DFT results

Ni₃N₂ [R-3c, rhombohedral] by r²SCAN -> average volume per atom 9.3 Å3/atom
TiNi2Al5 [P2/m] by HSE -> average volume per atom 14.1 Å3/atom
DyPd5Ge2 [Immm] by PET-OMat-S (machine-learned potential) -> average volume per atom 17.4 Å3/atom
Co₄InSn₂Sb [I4/mmm, tetragonal] by LDA -> average volume per atom 16.1 Å3/atom
ordered Hf₂TiSi₀.₅Ge₁.₅ [Amm2, orthorhombic], uniaxial [100] strain of +2.4% by GGA-PBEsol -> average volume per atom 17.5 Å3/atom
full-Heusler Co₂FeGa by HSEsol -> average volume per atom 11.3 Å3/atom; vs measured: volume = 11.80 Å³/atom (diffraction)
Zr₂Ti₄GeAs₂ [Amm2, orthorhombic], at a pressure of 4.5 GPa by MACE-MPA-0 (machine-learned potential) -> average volume per atom 17.1 Å3/atom
LiGaSe2 [Pccm] by rev-vdW-DF2 -> average volume per atom 23.5 Å3/atom; vs measured: LiGaSe2 (Pna21): volume = 22.98 Å³/atom (diffraction)
FeBi₂PbO₆ [R3, rhombohedral], ordered R3 structure with 42% unlike-atom pairs by GGA-PBEsol (remark: doubtful: the cells may be in different spin or electronic states, so their differences needn't come from the stated change) -> average volume per atom 13.6 Å3/atom
Li₄UO₅ [I4/m, tetragonal], biaxially strained by +1.5% in the (001) plane by GGA-PBEsol -> average volume per atom 10.1 Å3/atom
GeSiC [I-4m2], +3% biaxial strain in the (001) plane by GGA-PBEsol -> average volume per atom 14.2 Å3/atom
LiHfNO [Pmmn] by MACE-MPA-0 (machine-learned potential) -> average volume per atom 10.8 Å3/atom
Ni₂In [C2/m, monoclinic] by GGA-PBEsol -> average volume per atom 13.5 Å3/atom; vs measured: Ni2In (P63/mmc): volume = 12.97 Å³/atom (diffraction)
hexagonal Gd₂O₃, biaxially strained by -1.6% in the (11-20) plane by PET-OMat-S (machine-learned potential) -> average volume per atom 14.2 Å3/atom; vs measured: unstrained Gd2O3 (Ia-3): volume = 15.70 Å³/atom (diffraction)
ordered InAlAs₀.₅P₂.₅ [I-4m2, tetragonal] by PET-OMat-S (machine-learned potential) -> average volume per atom 23.3 Å3/atom
Pd₆AlSb [Amm2, orthorhombic] by GGA-PBEsol (remark: doubtful: it relaxed to a cell whose proportions differ from the given one's by over 8%) -> average volume per atom 15.0 Å3/atom
rhombohedral AgBiSe₂ by r²SCAN -> average volume per atom 24.8 Å3/atom; vs measured: volume = 24.77 Å³/atom (diffraction)
Hg4STe3 [P-43m], -1.5% biaxial strain in the (001) plane by GAM -> average volume per atom 36.1 Å3/atom
RbCuC2 [P4/mmm] by HSE -> average volume per atom 25.9 Å3/atom; vs measured: volume = 24.47 Å³/atom (diffraction)
CoNi₅ [P4/mmm, tetragonal] by MEAM (force field) -> average volume per atom 10.9 Å3/atom
Y₂FeCoGe₄ [C2, monoclinic], C2 ordered phase by GGA-PBEsol -> average volume per atom 17.3 Å3/atom
Sc3ZnO [Cmcm] by r²SCAN -> average volume per atom 16.6 Å3/atom
Ca₂V₃O₈ [C2/m, monoclinic], biaxially strained by -0.75% in the (001) plane by HSE -> average volume per atom 11.9 Å3/atom
TiNb₂In [P4₂/mmc, tetragonal] by GGA-PBEsol -> average volume per atom 18.0 Å3/atom
pyrite-type GeO₂ by revM06 -> average volume per atom 8.6 Å3/atom; vs measured: GeO2 (P42/mnm): volume = 9.20 Å³/atom (diffraction)
HfAuNi4 [F-43m] by PET-OMat-S (machine-learned potential) -> average volume per atom 13.1 Å3/atom
Ba₂MnSe₄ [Fmmm, orthorhombic], uniaxial [100] strain of -1% by GGA-PBEsol (remark: not the ground state) -> average volume per atom 26.6 Å3/atom
Zr₄SiN₅ [R-3m, rhombohedral] by PET-OMAD-S (machine-learned potential) -> average volume per atom 11.0 Å3/atom
La₂STeH₂ [P-3m1, trigonal] by MS1 -> average volume per atom 20.4 Å3/atom
Li₄IrO₄ [I4/m, tetragonal] by r²SCAN (remark: not the ground state) -> average volume per atom 10.4 Å3/atom
ZrSc₂Ti₃Sn₃ [Amm2, orthorhombic] by r²SCAN -> average volume per atom 21.2 Å3/atom
Pu2SOF2 [P-4m2], P-4m2 order with 33% unlike pairs by GGA-PBEsol -> average volume per atom 17.0 Å3/atom